NaYS2 (space group R-3m), pH: 7 by a Pourbaix diagram (r²SCAN, with tabulated energies of ions and oxides) => driving force to decompose in water at pH 7 and 0 V 0.39 eV per atom, share of its atoms other than O and H that dissolve or leave as gas at pH 7 and 0 V 100 %, volume of the solids with oxygen that it turns into at pH 7 and 0 V, over its own 0.0
U₃BC₃ (space group P4/nmm), pH: 7 by a Pourbaix diagram (r²SCAN, with tabulated energies of ions and oxides) => driving force to decompose in water at pH 7 and 0 V 2.78 eV per atom, share of its atoms other than O and H that dissolve or leave as gas at pH 7 and 0 V 57 %, volume of the solids with oxygen that it turns into at pH 7 and 0 V, over its own 1.3